Calculated properties

Calculations on spinel zinc chromite with HSE (remark: the highest of several) yield a longitudinal optical phonon frequency at the Γ point of 721 cm-1.
Calculations on NaBrO3 (sodium bromate) (space group P2_13) with HSE yield a Debye temp. of 302 K. Experimentally, it has a Debye temperature of 217 K (from elastic constants, BrO3 counted as one unit).
Calculations on vacancy-ordered double perovskite rubidium hexabromostannate (r2SCAN+rVV10 optimized structure) with r²SCAN0 yield a computed smallest direct gap of 3.17 eV.
With PBE+U, we obtain for stolzite (PWO) a C33 of 85.4 GPa, a C44 of 21.6 GPa and a C66 of 33.8 GPa.
With HSEsol, we obtain for niobium iron antimonide half-Heusler a magnetization M of 0.00 μ_B/atom.
Calculations on Heusler Co2MnSn with RPBE yield a formation energy per atom of -0.09 eV atom⁻¹. Experimentally, Co2MnSn (Fm-3m) has a formation enthalpy of -62.41 kJ/mol (powder, 298 K, high-temperature direct synthesis calorimetry).
With optB88-vdW, we obtain for diamond cubic Si (space group Fd-3m) a longitudinal wave velocity vl of 8.71 km/s, a transverse acoustic velocity of 5.28 km/s and a Debye temp. of 633 K. As measured, it has a longitudinal speed of sound of 8.98 km/s (cubic, 0 K), a transverse speed of sound of 5.35 km/s (298 K, isotropic average from elastic moduli) and a Debye temperature of 658 K (diamond, below 4 K).
Calculations on WOF4 (tungsten oxide tetrafluoride) (space group P-1) with PBE+D3 (remark: D3 may have made this false) yield a formation energy per atom of -2.58 eV atom⁻¹. Experimentally, WOF4 (C2/m) has a formation enthalpy of -1414.5 kJ/mol (298 K).